First-principles data

ScCuOS (No. 166)
functional: DFT-r2SCAN
lattice constant a: 3.633 Å
c-axis lattice parameter: 28.69 Å
density ρ: 4.758 g/cc
average nearest-neighbour interatomic distance: 2.207 Å

HfTi2Zn2Al2 (No. 12)
functional: r2SCAN-L
D(E) averaged from about 0.4 eV below to about 0.4 eV above E_F: 0.738 states/eV per atom

C6H4F4Br2Bi2 (No. 2)
functional: r2SCAN+D3(BJ)-ATM
remark: doubtful
mean clamped-ion dielectric constant: 3.679
direction-averaged n(0): 1.918

C5H5ClIN (P21/m), -1.5% uniaxial strain along [001]
functional: HSE06+D3
longest N bond length in the first coordination shell: 1.047 Å

Sn3Si5 (No. 25)
functional: GFN1-xTB (tight binding)
Debye temperature from elastic constants: 287.9 K

Sc2GaAl3 (R-3m)
functional: DFT-PBEsol
remark: without LO-TO splitting
highest optical phonon frequency at Γ: 460 1/cm

Ca3CePd4 (No. 123)
functional: DFT-PBEsol
formation enthalpy: -0.60 eV atom⁻¹

Ni5Sn (C2/m), spins ferromagnetic
functional: DFT-PBEsol
V/N: 11.7 Å^3/atom

cesium hexafluorobromate (No. 166), -3% uniaxial strain along [0001]
functional: DFT-r2SCAN
V/N: 18.2 Å^3/atom
measured: unstrained CsBrF6 (R-3): volume = 17.48 Å³/atom (diffraction)

C54 RuAl2, +1.2% uniaxial strain along [010]
functional: TPSS
remark: doubtful: the gap is so narrow that the bands may be crossed or inverted
calculated energy band gap: 0.10 eV
measured: unstrained RuAl2 (Fddd): band gap = 0.3 eV (polycrystal, 95% dense, Arrhenius fit of resistivity above 500 K)

TaWSSe3 (P-3m1), at 2 GPa
functional: r2SCAN+D3(BJ)
D(E) averaged from about 0.4 eV below to about 0.4 eV above E_F: 0.316 states/eV per atom

HfInS2 (No. 166)
functional: WC
D(E) averaged from about 0.2 eV below to about 0.2 eV above E_F: 0.419 states/eV per atom
average Fermi velocity: 5.999 10⁵ m/s

Fe3B2 (No. 127)
functional: DFT-PBEsol
remark: without LO-TO splitting
highest optical phonon frequency at Γ: 703 1/cm

FrKMnF5 (No. 47), +3.6% shear strain between [001] and [100]
functional: DFT-PBEsol
net spin moment: 0.00 μ_B/atom

platinum ditelluride (No. 194)
functional: SCAN
D(E) averaged from about 0.2 eV below to about 0.2 eV above E_F: 0.423 states/eV per atom

Ba4CaO5 (I4/m)
functional: DFT-r2SCAN
remark: doubtful
m_e*: 0.56 mₑ

Mn2Co3Zn (No. 164)
functional: DFT-PBEsol
density ρ: 8.874 g/cc
average nearest-neighbour interatomic distance: 2.393 Å
lattice constant a: 3.961 Å
c-axis lattice parameter: 9.698 Å
average nearest-neighbor distance at the 8-coordinate Zn site: 2.442 Å

Zr2MoGe2 (No. 127)
functional: DFT-r2SCAN
calculated energy band gap: 0.00 eV

Sc4PdPt3 (No. 166), on the lattice of Sc4PdNi3
functional: DFT-PBEsol
calculated energy band gap: 0.00 eV

iron (No. 225), +1.2% shear strain between [001] and [110]
functional: EAM (force field)
energy relative to the unstrained structure: 0.390 meV/atom
τ: 0.887 GPa

LaRuCoSi2 (No. 119)
functional: DFT-PBEsol
lowest optical-branch frequency at the BZ center (negative for an imaginary mode): 138.8 1/cm

AgCd2AlS4 (No. 121)
functional: TASK
m_h* (harmonic average over directions): 1.494 mₑ

Sn2SiGe3Se12 (No. 1)
functional: DFT-r2SCAN
lattice constant a: 6.239 Å
b lattice parameter: 9.606 Å
c-axis lattice parameter: 9.618 Å
density ρ: 4.567 g/cc
average nearest-neighbour interatomic distance: 2.361 Å

Hg6S2SeTe3 (P3m1)
functional: Stillinger-Weber (force field)
remark: without LO-TO splitting
highest optical phonon frequency at Γ: 325 1/cm